DFT results

crystal & space group & system & theory & result & observed \\
\hline
CuAl2-type iron hemiboride & - & - & r2SCAN & largest atomic moment 2.46 μB; magnetisation 1.97 T; size of the spin polarisation at Fermi level 58 %; lead of parallel spins over the best other order 164 meV per magnetic atom & ordered moment 1.9 μB (tetragonal CuAl2-type, for Fe), saturation magnetisation 1.596 T (tetragonal, 293 K) \\
MnSi$_{2}$O$_{5}$ & C2/c & - & r2SCAN+U & net moment 0.0 μB/atom & - \\
Pt$_{4}$Ga$_{3}$Ge$_{4}$ & R$\bar{3}$m & - & r2SCAN & volume 17 Å³/atom & - \\
Sc$_{2}$SnS$_{4}$ & C2/m & - & r2SCAN+rVV10 & calculated band gap 1.1 eV & - \\
lanthanum aluminium oxide (LaAlO$_{3}$) & I4/mcm & - & r2SCAN & volume 11 Å³/atom & LaAlO3 (Pm-3m): volume 11.08 Å³/atom (diffraction) \\
GaGeSe & R$\bar{3}$m & - & HSE06 & calculated band gap 0.9 eV & - \\
SiAsSe & C2 & - & r2SCAN+rVV10 & volume 25 Å³/atom & - \\
Ga3SiCN3 & Pm & - & r2SCAN & energy of formation -0.6 eV/atom & - \\
GaRhSiO$_{5}$ & Pnnm & - & r2SCAN & shear modulus 65 GPa; Young's modulus 173 GPa & - \\
SrLa$_{2}$Al$_{3}$O$_{9}$(21$\bar{3}$1) surface & P$\bar{3}$m1 & - & r2SCAN & surface energy 1.4 J/m2 & - \\
ordered Mg$_{0.9375}$Cd$_{0.0625}$O & R$\bar{3}$m & - & HSE06 & calculated band gap 4.2 eV & - \\
CaCu$_{2}$O$_{2}$ & I4$_{1}$/amd & - & DD-r2SCANH with spin-orbit coupling & calculated band gap 3.0 eV & - \\
Hf$_{2}$ZnGeSb$_{2}$ & P$\bar{4}$m2 & - & r2SCAN & volume 21 Å³/atom & - \\
Ni4Ga4Si4H & R3m & no spin & r2SCAN & density 6.15 g/cm³; cohesive energy 4.09 eV/atom; states at Fermi level 0.25 per eV per atom & - \\
Mg23ZnSb4As4N8 & Amm2 & face: (0 1 0) & a search for surface states (r2SCAN) & calculated part of the gap that surface states fill 0.11 eV; calculated reach of filled surface states into the gap 0.00 eV; calculated reach of empty surface states into the gap 0.11 eV & - \\
Tl$_{2}$HfO$_{3}$(101) surface & Pnma & - & r2SCAN & surface energy 0.2 J/m2 & - \\
Ba$_{4}$SiTe$_{2}$(001) surface & I$\bar{4}$2d & - & r2SCAN & surface energy 0.5 J/m2 & - \\
CeGeAsO6 & P312 & - & HSE06 & calculated least direct gap 3.69 eV; calculated band gap with spin-orbit coupling 3.67 eV & - \\
TlSbO$_{2}$ & C2/c & - & HSE06 & calculated least direct gap 3.13 eV; calculated band gap with spin-orbit coupling 2.10 eV & - \\
Cs2Ge2O3 & I213 & - & r2SCAN+rVV10 & energy of formation -1.6 eV/atom & - \\
La3Bi5O8I4Cl4 & Pmm2 & - & r2SCAN+rVV10 & bulk modulus 45 GPa & - \\
Li2YBiTe & R-3m & - & r2SCAN+D4 & volume 27 Å³/atom & - \\
HfZr2N4 & I-42d & - & r2SCAN & calculated least direct gap 1.08 eV & - \\
Hf$_{3}$Ti$_{2}$Ta$_{7}$Au$_{3}$ & Cmmm & - & PBEsol & energy of formation -0.2 eV/atom & - \\